DFT results

DFT-PBEsol run on CsCdBi in P4/nmm, +3.6% shear strain between [100] and [001] (remark: without LO-TO splitting) finished: highest zone-center phonon = 121 cm⁻¹
DFT-PBEsol run on Na₂Li₄AsSb in Pmm2 finished: electron effective mass = 0.23 electron masses
DFT-r2SCAN run on Al₇GaC₂O₈ in Cm finished: density = 3.025 g/cm³, mean distance to the nearest neighbour = 1.809 Å, lattice constant a = 8.578 Å, lattice constant b = 5.757 Å, lattice constant c = 9.127 Å, β of the conventional cell = 90.16 °
DFT-HSE06 run on CaMgPd₂Al₂ in P3̄m1 (remark: doubtful: it includes the strain energy of another functional's geometry) finished: formation energy = -0.75 eV per atom
DFT-HSE06 run on Ca2Rh3P in R-3m finished: volume = 16.6 Å³ per atom
DFT-r2SCAN run on Ga₂AlP₂As in Cm, -0.8% uniaxial strain along [100] finished: static dielectric constant = 11.2
DFT-PBEsol run on CdZn4Se2Te3 in R3m finished: bulk modulus = 52 GPa
WC run on D022-Mn₃Ga in I4/mmm, +2% uniaxial strain along [001] finished: magnetic moment = 0.45 μB per atom; vs measured: unstrained Mn3Ga (D022, I4/mmm): saturation moment per atom = 0.26 μB
DFT-r2SCAN run on Pb₄CGe₃ in P4̄m2, -3% biaxial strain in the (001) plane finished: lattice constant a = 4.163 Å, lattice constant c = 12.74 Å, density = 7.958 g/cm³, mean distance to the nearest neighbour = 2.583 Å, shortest distance from C to its first shell of neighbours = 2.416 Å, longest distance from C to its first shell of neighbours = 2.416 Å
PBEsol+SOC run on TiRhCu2 in I4/mmm finished: density of states within about 0.2 eV of the Fermi level = 0.406 states/eV per atom, mean Fermi velocity = 3.965 10⁵ m/s
r²SCAN+D3(BJ) run on alpha-TiNBr finished: density = 4.317 g/cm³, mean distance to the nearest neighbour = 2.199 Å, lattice constant a = 3.353 Å, lattice constant b = 3.919 Å, lattice constant c = 8.301 Å, mean distance from the Ti site to its 4 nearest neighbours = 2.004 Å; vs measured: a = 3.349, b = 3.927, c = 8.332 Å (diffraction, on the paper's own axes)
DFT-PBEsol run on AuPd₂Zn in I4/mmm finished: bulk modulus = 176 GPa
DFT-r2SCAN run on YCoF₆ in R3̄ (remark: doubtful: the run may have ended in a false, metastable or unconverged electronic or spin state) finished: lowest optical phonon at the zone centre (negative if imaginary) = -740.3 cm⁻¹
r²SCAN+D4 run on Cs₃KAu₂P₂ in Pm (remark: doubtful) finished: mean electronic relative permittivity = 6.235, long-wavelength refractive index (mean over directions) = 2.497
HSE12s run on Ga5PAs2Sb2 in Imm2 finished: electron effective mass = 0.07 electron masses
DFT-HSE06 run on LaMg2Cu2 in I4/mmm finished: calculated band gap = 0.00 eV
HISS run on RuGa₂Al₆ in P6̄2m finished: density of states within about 0.2 eV of the Fermi level = 0.192 states/eV per atom
SG4 run on PdCu₃ in Cmcm finished: volume = 12.3 Å³ per atom; vs measured: PdCu3 (P4/mmm): volume = 12.50 Å³/atom (diffraction)
optB88-vdW run on AlBAs₂ in P4̄m2, -1.5% biaxial strain in the (001) plane finished: volume = 18.2 Å³ per atom
DFT-PBEsol run on Y6WO12 in R-3 finished: volume = 13.3 Å³ per atom; vs measured: volume = 13.48 Å³/atom (diffraction)
DFT-HSE06 run on Nb₃Ru₄Al in I4/mmm finished: calculated band gap = 0.00 eV
HSE12s run on Mn₃AuN in P4̄m2 finished: magnetic moment = 0.00 μB per atom
DFT-r2SCAN run on YBiO2S in P3m1 finished: electron effective mass = 0.58 electron masses
HSE06+BSE run on MgGeN₂ in R3̄m, +1.5% biaxial strain in the (10-10) plane finished: refractive index at 589 nm with excitons = 2.547